Simulation summary

At the r²SCAN+D3(BJ) level, tetragonal K2PI5 in I4mm shows a calculated smallest valence-to-conduction band gap at the same k-point of 2.123 eV.
At the PET-OMat-S (machine-learned potential) level, rhombohedral IrAuCu2 in R3m shows a V/N of 14.2 Å³ per atom.
According to PET-OMAD-S (machine-learned potential), monoclinic GaAlS2Se in Cm has a softest optical mode frequency at q = 0 (negative if unstable) of 77.03 cm-1.
At the GGA-PBEsol level, trigonal MgHg3S4 in P3m1 shows a c44 of 13.59 GPa, a polycrystalline Poisson's ratio ν (Hill average) of 0.377, a longitudinal wave speed c_L in a polycrystal of 3.562 km s⁻¹, a polycrystalline shear wave velocity of 1.584 km s⁻¹ and a θ_D^el of 182.5 K.
At the GGA-PBEsol level, B3 MgSe (ε_biax = -1.2% in the (001) plane) shows a strain-induced change in total energy of 1.091 meV per atom and a mean in-plane stress σ_∥ (positive = tensile) of -0.515 GPa.
According to r²SCAN+D3(BJ), monoclinic HgMoO4 in C2/c has an ε_s of 12.2.
At the GGA-PBEsol level, tetragonal Ti4CuAg in P4/mmm shows a bulk resistivity at room temperature of 37.4 μΩ·cm.
At the rev-vdW-DF2 level, tungstenite (WS2) in P6_3/mmc (ε_biax = +1% in the (0001) plane) shows a V/N of 18.3 Å³ per atom. In experiments on unstrained WS2 (P63/mmc), the volume is 17.68 Å³/atom (diffraction).
According to HSE, monoclinic Mg3CdHg2Te6 in C2/m has a calculated bandgap of 1.37 eV.
At the PBEsol+SOC level, rhombohedral RuCuBi2O6 in R3 (pressure: 6 GPa) (remark: not the ground state) shows an average DOS within approximately ±0.2 eV of the Fermi level of 0.558 states/eV per atom, a largest atomic spin magnetic moment of 1.041 Bohr magnetons and a maximum on-site orbital magnetic moment (absolute value) of 0.032 Bohr magnetons.
According to PET-OMat-S (machine-learned potential), lithium niobite (LiNbO2) (ε_biax = +0.8% in the (11-20) plane) has a V/N of 10.0 Å³ per atom. Measurements on unstrained LiNbO2 (P63/mmc) find a volume of 9.66 Å³/atom (diffraction).
According to GGA-PBEsol, BaZnSi3 in I-4m2 has a softest optical mode frequency at q = 0 (negative if unstable) of 113.7 cm-1, a phonon-limited in-plane resistivity ρ_ab at 300 K of 21.07 μΩ·cm, a ρ_ph(300 K) along c of 251.9 μΩ·cm, an EPC constant λ of 0.630 and an electron MFP at 300 K of 6.005 nm.
At the GGA-PBEsol level, rhombohedral Mg2CdZn2S5 in R3m shows a θ_D^el of 300.5 K.
At the HSE level, orthorhombic Nb2Pd3 in Immm (-1.5% axial strain in the [010] direction) shows a V/N of 15.7 Å³ per atom.
According to r²SCAN, Ruddlesden-Popper Ba2ZrO4 (pressure: 3 GPa) (remark: without LO-TO splitting) has a highest-frequency Γ mode without LO–TO splitting of 547 cm-1.
According to GGA-PBEsol, tetragonal Cu2InAuSn2 in P-4m2 has a V/N of 19.7 Å³ per atom.
At the HSE level, AlB2-type TaB2 in P6/mmm (-3% axial strain in the [11-20] direction) shows an average DOS within approximately ±0.2 eV of the Fermi level of 0.281 states/eV per atom, an average v_F of 10.37 10⁵ m/s, a strain-induced change in total energy of 15.65 meV per atom and a uniaxial stress (tension positive) of -18.83 GPa.
According to r²SCAN, cubic Mn2CoSn in F-43m (ε_biax = -2% in the (111) plane) (remark: without LO-TO splitting) has a highest-frequency Γ mode without LO–TO splitting of 262 cm-1.
According to r²SCAN, rhombohedral V2In2N in R-3m (remark: doubtful: two programs disagree under PBEsol) has an average DOS within approximately ±0.2 eV of the Fermi level of 0.653 states/eV per atom, a free-carrier plasma energy averaged over all directions of 3.714 eV, an intraband plasma frequency ω_p (E ∥ ab) of 4.176 eV, a Drude plasma energy ħω_p along the c axis of 2.551 eV, an orientationally averaged ρλ figure of merit of 14.32 10⁻¹⁶ Ω m² and a resistivity–mean free path product in the basal plane of 11.61 10⁻¹⁶ Ω m².
At the LC-ωPBE level, trigonal InAl3NAs3 in P3m1 shows a calculated bandgap of 3.85 eV.
According to Stillinger-Weber (force field), wurtzite ZnTe in P6_3mc (pressure: 0.5 GPa) has a V/N of 28.1 Å³ per atom. In the lab, ZnTe (P63mc) at ambient pressure shows a volume of 27.59 Å³/atom (diffraction).
At the r²SCAN level, orthorhombic Na2LiTlI4 in Cmmm (ε_biax = -0.5% in the (010) plane) shows a softest optical mode frequency at q = 0 (negative if unstable) of 33.93 cm-1, a mean high-frequency relative permittivity of 3.912 and a long-wavelength refractive index n_∞ averaged over polarisation directions of 1.978.
According to BEEF-vdW, tetragonal Pd4Pt4Ag in I4/mmm has a V/N of 16.0 Å³ per atom.
At the r²SCAN level, trigonal Ni2CuAl2 in P3m1 shows a bulk resistivity at room temperature of 12.5 μΩ·cm.
At the GGA-PBEsol level, monoclinic ZrO2 in C2/m shows a softest optical mode frequency at q = 0 (negative if unstable) of 95.42 cm-1, a κ_l,avg (300 K) of 8.256 W m-1 K-1 and a Tr(κ_L)/3 at 300 K with zero isotopic mass variance of 8.301 W m-1 K-1. Experiment gives ZrO2 (phase not stated) a thermal conductivity of 2.1 W/(m K) (ceramic, 298 K).
At the r²SCAN level, monoclinic InGaB2P3Sb in Cm shows a softest optical mode frequency at q = 0 (negative if unstable) of 37.86 cm-1.
According to HSE, monoclinic InGa3AlAs2Sb3 in Cm (pressure: 4.5 GPa) has a distance from indium to the furthest atom in its first coordination sphere of 2.736 Å and a relative volume variation of -6.519 %.
According to optB88-vdW, trigonal TlCdRhCl6 in P312 (ε_biax = -0.5% in the (10-10) plane) has a calculated smallest valence-to-conduction band gap at the same k-point of 1.593 eV.
According to GGA-PBEsol, monoclinic Sn2Bi2TeS4 in Cm has a Γ-point frequency of the computational cell's topmost phonon branch of 229.2 cm-1 and an E_mix (ref. Sn2Bi2Te5 and Sn2Bi2S5, both Cm) of 2.370 meV per atom.
According to HISS, tetragonal InVO4 in I4_1/a has a calculated smallest valence-to-conduction band gap at the same k-point of 4.199 eV.
According to r²SCAN, RbNa2NbO4 in I-42m (remark: doubtful) has a hole effective mass (harmonic mean over directions) of 4.064 m_0.
At the OFR2 level, tetragonal La3RuZn2 in P4/mmm shows an E_f of -0.24 eV per atom.